Task: estimate the PBE result for AgSn3 (P-3m1).
Answer: average DOS within approximately ±0.2 eV of the Fermi level 0.494 states/eV per atom and mean Fermi speed 9.272 10⁵ m/s

Task: estimate the PET-OMAD-S (machine-learned potential) result for BiMg6Sb3 (Cm).
Answer: average volume per atom 26.1 Å³ per atom

Task: estimate the LDA result for Ru2TaTi (P4/mmm).
Answer: ΔHf -0.52 eV per atom

Q: What does r2SCAN give for ceria (CeO2) (Fm-3m) (ε_biax = +1.5% in the (001) plane)?
A: The mass per unit volume is 6.971 g cm⁻³, the average nearest-neighbor distance is 2.370 Å, the shortest bond length from Ce to its first coordination sphere is 2.370 Å, the longest Ce bond length in the first coordination shell is 2.370 Å and the relative change in the (001) interplanar spacing is -0.847 %.
Experiment gives unstrained CeO2 (cubic, Fm-3m) a density of 7.13 g/cm³ (polycrystal, 294 K).

Q: What does r2SCAN give for BaZn2Si2 (I4/mmm)?
A: The average DOS within approximately ±0.2 eV of the Fermi level is 0.159 states/eV per atom.

Task: estimate the WC result for NWZr (P3m1).
Answer: ΔHf -0.77 eV per atom

Task: estimate the PBEsol result for AlB2-type YB2 (P6/mmm).
Answer: ab-plane electron-phonon resistivity at 300 K 12.20 μΩ-cm, phonon-limited electrical resistivity ρc at 300 K 14.83 μΩ-cm, e-ph coupling constant 0.382 and mean free path le of conduction electrons at 300 K 10.04 nm
Experimentally, it has a resistivity of 39 μΩ cm (single crystal, in the basal plane, 293 K) and a resistivity of 39 μΩ cm (298 K).

Task: estimate the AM05 result for B2 AlIr (at a pressure of 2 GPa).
Answer: average volume per atom 13.2 Å³ per atom

Task: estimate the PBEsol result for BInPSb (R3m).
Answer: minimum optical phonon frequency ω_min at the Γ point (imaginary modes negative) 62.83 1/cm

Task: estimate the PBEsol result for CdZn2Se3 (I-4m2) (remark: doubtful).
Answer: lattice parameter c 17.50 Å

Q: What does r2SCAN give for HfNiSi (F-43m)?
A: The C44 is 97.60 GPa, the Poisson's ratio (Hill) is 0.255, the longitudinal wave velocity of the polycrystalline aggregate is 5.677 km s⁻¹, the isotropic aggregate VS is 3.254 km s⁻¹ and the θD from elastic constants is 427.9 K.

Task: estimate the PET-OMAD-S (machine-learned potential) result for Cu2Ge (P4/nmm).
Answer: average volume per atom 13.3 Å³ per atom

Q: What does PBEsol give for rock-salt CaSe (ε_biax = +1% in the (001) plane) (remark: without LO-TO splitting)?
A: The ω_max(Γ) is 187 1/cm.
As measured, unstrained CaSe (Fm-3m) has a highest zone-centre phonon of 168 cm⁻¹ (single crystal, infrared reflection).

Task: estimate the PBEsol result for KNa3Mg4Sb4 (I4mm) (remark: doubtful).
Answer: mean high-frequency relative permittivity 9.002 and polarization-averaged long-wavelength refractive index 3.000

Q: What does PET-OMAD-S (machine-learned potential) give for AlB2-type B2Nb?
A: The Hill-averaged shear modulus GH is 184.1 GPa, the Hill Young's modulus EH is 444.4 GPa, the C11 is 523.3 GPa, the C12 is 99.29 GPa, the C13 is 175.4 GPa and the C33 is 344.5 GPa.
As measured, B2Nb (P6/mmm) has a Young's modulus of 630 GPa.

Task: estimate the SCAN result for A15 SbTa3.
Answer: average volume per atom 18.0 Å³ per atom
As measured, SbTa3 (Pm-3n) has a volume of 18.24 Å³/atom (diffraction).

Q: What does PBEsol give for AlGa2P3 (I-4m2) (remark: without LO-TO splitting)?
A: The ω_max(Γ) is 444 1/cm.

Q: What does PBEsol give for chalcopyrite CuInTe2 (at a pressure of 6 GPa)?
A: The ΔV/V0 is -8.949 %.

Q: What does PBE give for Pb4SeTe3 (Pm-3m) (remark: doubtful: the cell and its end members may not have kept one structure)?
A: The ΔH_mix relative to PbSe (Fm-3m) and PbTe (Fm-3m) is 21.75 meV atom⁻¹.

Q: What does MEAM (force field) give for CsCl-type CuPd (ε_biax = +1.5% in the (110) plane)?
A: The average volume per atom is 12.9 Å³ per atom.
In experiments on unstrained CuPd (Pm-3m), the volume is 13.34 Å³/atom (diffraction).

Q: What does PBEsol give for half-Heusler AsCoZr?
A: The C44 is 82.90 GPa, the Poisson's ratio (Hill) is 0.275, the longitudinal wave velocity of the polycrystalline aggregate is 6.068 km s⁻¹, the isotropic aggregate VS is 3.381 km s⁻¹ and the θD from elastic constants is 444.7 K.

Task: estimate the PBEsol on HSE06 bands + spin-orbit coupling result for zinc-blende AsGa (F-43m) (ε_biax = -4.5% in the (111) plane).
Answer: one-third of the trace of the electron mobility tensor at 300 K 206.2 cm²/(V s), mean electron mobility in the plane of strain at 300 K 146.2 cm²/(V s), electron mobility perpendicular to the strained plane at 300 K 326.3 cm²/(V s), isotropically averaged hole mobility (T = 300 K) 1123 cm²/(V s), average hole drift mobility in the plane of strain at 300 K 1520 cm²/(V s) and μp normal to the strained plane at 300 K 330.8 cm²/(V s)
As measured, unstrained AsGa (F-43m) has an electron mobility of 8500 cm²/(V s) (300 K, handbook's upper value for pure samples). As measured, unstrained AsGa (zincblende, F-43m) has a hole mobility of 400 cm²/(V s) (300 K, pure).

Task: estimate the PBEsol result for GaN3ScY (P3m1).
Answer: mass per unit volume 5.860 g cm⁻³, average nearest-neighbor distance 2.239 Å, a-axis length 3.233 Å, lattice parameter c 7.690 Å and avg. NN distance at the Y site (6 neighbors) 2.346 Å

Q: What does PBEsol give for AlSb (F-43m)?
A: The bulk modulus is 54 GPa.
When it is measured, the bulk modulus is 58.2 GPa.